* aluminum diboride (AlB2) (No. 191), (0001) biaxial strain, ε = -4.5%: PBE (remark: without LO-TO splitting) highest zone-center phonon frequency 1154 cm-1; vs observed: unstrained AlB2 (hexagonal AlB2-type, P6/mmm): highest zone-centre phonon = 980 cm⁻¹ (Raman scattering)
* Ti2VCN2 (No. 156): PBE density of states within about 0.2 eV of the Fermi level 0.468 states/eV per atom, Drude plasma energy (mean over directions) 5.000 eV, Drude plasma energy (in the basal plane) 5.072 eV, Drude plasma energy (along c) 4.851 eV, resistivity times mean free path, ρλ (mean over directions) 9.312 10⁻¹⁶ Ω m², resistivity times mean free path, ρλ (in the basal plane) 8.901 10⁻¹⁶ Ω m²
* Ga4Se3Te3, 2D slab: revTPSS (remark: doubtful) ionization energy 4.9 eV
* Hf4Ti3N7 (No. 12), ε_[010] = +2%, uniaxial: PBEsol density of states within about 0.4 eV of the Fermi level 0.377 states/eV per atom, energy relative to the unstrained cell 5.214 meV/atom, uniaxial stress, positive in tension 7.695 GPa
* Cu2In2S3Se (No. 5): PBE+D4+U calculated smallest direct gap 0.650 eV; vs observed: CuInS1.5Se0.5 (alloy, I-42d): band gap = 1.3 eV (film, spray pyrolysis)
* Pt3NiSi4 (No. 26): PBE formation energy -0.6 eV/atom
* K2Ni2Ge2O7 (No. 162): PBE+U formation energy -1.9 eV/atom
* Ga3AlP3As (No. 8), (001) biaxial strain, ε = +1.5%: PBE hole mass (harmonic mean over directions) 0.194 m_e, energy relative to the unstrained cell 4.054 meV/atom, mean in-plane stress, positive in tension 2.074 GPa
* In4AlSb5 (No. 160): PET-MAD-S 1.6 (machine-learned potential) shear modulus (Hill average) 22.35 GPa, Young's modulus (Hill average) 57.51 GPa, elastic constant C11 78.98 GPa, elastic constant C12 29.66 GPa, elastic constant C13 25.28 GPa, elastic constant C33 85.20 GPa
* InAlSb2 (No. 160), uniaxial ε_[0001] = -3%, ε_⊥ = 0: r2SCAN hole mass (harmonic mean over directions) 0.138 m_e
* AgCrSeTe (No. 160), at p = 8 GPa: PBEsol net magnetic moment 0.7 μB/atom
* GeCO4 (Cc): PBEsol (remark: doubtful) hole mass (harmonic mean over directions) 3.617 m_e